Calculated properties

Formula; Symmetry; Case; Method; Result; measured
ZnS (zinc monosulfide); P3m1, no. 156; -; CHGNet 0.3.0+D3(BJ) (machine-learned potential); volume 19.6 Å³/atom; ZnS (10-layer polytype, P63mc): volume 19.76 Å³/atom (diffraction)
chalcopyrite AgGaS2; I-42d; +2.4% uniaxial strain along [110]; HSE06; mean transverse strain -0.841 %; -
ZnBeGe2As4; I-4, no. 82; -; r2SCAN; formation energy -0.23 eV/atom; -
Ag3PO4; P-3m1; -0.5% uniaxial strain along [11-20]; HSE06; lowest optical phonon at the zone centre (negative if imaginary) 24.00 cm⁻¹; -
ordered Ba0.5Sr0.5PtNi; Imm2, no. 44; -; vdW-DF2; volume 21.5 Å³/atom; -
Al4PdNiRu4; Amm2, no. 38; uniaxially strained by -1% along [001]; MACE-MPA-0 (machine-learned potential); volume 13.5 Å³/atom; -
InAuS2; R-3m, no. 166; -; PBEsol; volume 23.4 Å³/atom; -
ordered Mg0.6Zn0.4Se0.4Te0.6; Imm2, no. 44; -; r2SCAN; "density 4.284 g/cm³; mean distance to the nearest neighbour 2.634 Å; lattice constant a 4.321 Å; lattice constant b 4.340 Å; mean distance from the Mg site to its 4 nearest neighbours 2.736 Å"; -